{"formula": "ordered InSe₀.₇₅S₀.₂₅", "sg": "R3m, rhombohedral", "case": "+1% uniaxial deformation along [112̄0]", "xc": "r2SCAN+D3(BJ)-ATM", "energy relative to the unstrained structure [meV/atom]": 0.545, "longitudinal stress in uniaxial tension (+) or compression (−) [GPa]": 0.598}
{"formula": "Ti₃Zn₂Ga", "sg": "P4/mmm, tetragonal", "xc": "DFT (PBEsol)", "B0 [GPa]": 125}
{"formula": "Al₂HfO₅", "sg": "C2/c, monoclinic", "xc": "SevenNet-0 (machine-learned potential)", "ΔEf [eV atom⁻¹]": -3.16}
{"formula": "Na₂LiRhCl₆", "sg": "R3, rhombohedral", "case": "+1.6% uniaxial deformation along [0001]", "xc": "vdW-DF", "cell volume per atom [Å³/atom]": 25.4}
{"formula": "LiNbO3-type ZnTiO₃", "sg": "R3c, rhombohedral", "case": "+0.8% uniaxial deformation along [11̄00]", "experimental value": "unstrained ZnTiO3 (R-3): band gap = 3.06 eV", "xc": "DFT (PBEsol)", "calculated bandgap [eV]": 2.88}
{"formula": "CdAl₄P₄Se", "sg": "R3m, rhombohedral", "xc": "r2SCAN meta-GGA", "hole conductivity effective mass (directional harmonic mean) [m_e]": 0.471}
{"formula": "ordered Rb₀.₈Na₀.₂H", "sg": "R3̄m, rhombohedral", "xc": "DFT (PBEsol)", "Voigt–Reuss–Hill shear modulus [GPa]": 7.50, "E_Hill [GPa]": 18.99, "single-crystal elastic constant C11 [GPa]": 20.44, "single-crystal elastic constant C12 [GPa]": 11.49, "single-crystal elastic constant C13 [GPa]": 7.75}
{"formula": "Pb₂CrO₄", "sg": "I4/mmm, tetragonal", "xc": "DFT-LDA", "calculated bandgap [eV]": 0.00}
{"formula": "La₂S₂Se", "sg": "Immm, orthorhombic", "xc": "DFT (PBEsol)", "n∞ (orientational average)": 2.429}
{"formula": "ordered Sr₀.₅Ca₀.₅Ir₂Ge₂", "sg": "Cmmm, orthorhombic", "case": "+1% isotropic strain within the (001) plane", "xc": "SCAN", "D(E) averaged from about 0.2 eV below to about 0.2 eV above EF [states/eV per atom]": 0.245, "energy relative to the unstrained structure [meV/atom]": 2.795, "avg. in-plane stress (+ = tension) [GPa]": 2.458}
{"formula": "cubic Laves phase TiCr₂", "case": "sheared by +3.38% between the [001] and [110] axes", "xc": "DFT (PBEsol)", "wavenumber of the lowest-lying optical phonon at the Brillouin zone centre (negative if imaginary) [1/cm]": 232.0}
{"formula": "Ti3Cu4", "sg": "I4/mmm", "case": "+1% uniaxial strain along [001]", "experimental value": "unstrained Ti3Cu4 (I4/mmm): ordered moment = 0.17 μB (single crystal, for Ti, 5 K, single-crystal neutron diffraction)", "xc": "DFT (PBEsol)", "D(E) averaged from about 0.2 eV below to about 0.2 eV above EF [states/eV per atom]": 0.533, "spin polarization P close to the Fermi level [%]": 2.63, "maximum spin magnetic moment on a single atom [Bohr magnetons]": 0.263, "energy relative to the unstrained structure [meV/atom]": 0.649, "longitudinal stress in uniaxial tension (+) or compression (−) [GPa]": 1.420}